First-principles data

With mBEEF, we obtain for VW (Imma) a calculated E_g of 0.0 eV.
With optB86b-vdW, we obtain for AgPd5InSb (I4mm) a calculated E_g of 0.0 eV.
Calculations on Ga2Sr4SiGeN2 (Pm) with HSE06 yield a calculated E_g of 0.5 eV.
Calculations on the In3Y6O2 (101) surface (I4/mmm) (d_slab = 9.1 Å) with HSE06 yield a calculated E_g of 0.0 eV.
Calculations on Al4SrBaS8 (C222) with GW (G0W0@PBE) yield a calculated E_g of 5.2 eV.
Calculations on Pb2CN2BrCl (Cm) with SG4 yield a calculated E_g of 2.3 eV.
Calculations on the (110) surface of TaW2Mo (Fm-3m) (6.7 Å film) with HSE06 yield a calculated E_g of 0.0 eV.
In experiments on BaS (Fm-3m), the band gap is 3.78 eV. With PBEsol, we obtain for BaS (barium sulfide) (F-43m) a calculated E_g of 2.7 eV.
With HSE06, we obtain for the (010) surface of InSb3Se6 (P21/m) (4.1 Å film) a calculated E_g of 1.9 eV.
With HSE12s, we obtain for Al10NiCo3Ti2 (Amm2) a calculated E_g of 0.0 eV.
Calculations on the PtCa2P (010) surface (Amm2) (d_slab = 4.3 Å) with r2SCAN yield a calculated E_g of 0.0 eV.
With PBEsol, we obtain for ZnCdSeTe (Cm) a calculated E_g of 0.0 eV.
With HSEsol, we obtain for the Al4ScY3 (110) surface (P4/mmm) (d_slab = 12.4 Å) a calculated E_g of 0.0 eV.
Calculations on the Pb6Se5Te (010) surface (C2/m) (d_slab = 13.1 Å) with HSE06 yield a calculated E_g of 1.5 eV.
Calculations on Zr2N2O (C2/m) with HSE06 yield a calculated E_g of 2.9 eV.
With HISS, we obtain for SnPdAuAg (F-43m) a calculated E_g of 0.0 eV.
With sX-LDA, we obtain for the Zn3Sr2 (110) surface (Cmce) (d_slab = 9.9 Å) a calculated E_g of 0.0 eV.
Calculations on a (11-20) surface slab of AlGaZn2Zr2 (thickness ≈ 8 Å, Mg substituted for the outermost Al) with AM05 yield a calculated E_g of 0.0 eV.
With PBEsol, we obtain for La4AlSbS2 (P2/m) a calculated E_g of 0.0 eV.
Calculations on the ZnCdMg2Se4 (100) surface (I-42m) (d_slab = 14.8 Å) with HSE06 yield a calculated E_g of 1.5 eV.
Calculations on SnAgCl3 (R-3) with r²SCAN+rVV10 yield a calculated E_g of 3.0 eV.
Calculations on the (10-10) surface of Ca4RhAu3 (R-3m) (4.3 Å film) with r2SCAN yield a calculated E_g of 0.0 eV.
Calculations on Hg8N4I3Cl (P-3m1) with DD-RSH-CAM yield a calculated E_g of 2.2 eV.
In the lab, Fe2BiLaO6 (orthorhombic perovskite, Pnma) shows a band gap of 2.17 eV (ceramic, UV-Vis-NIR diffuse reflectance). Calculations on Fe2BiLaO6 (R32) with HSE06 (remark: doubtful) yield a calculated E_g of 1.9 eV.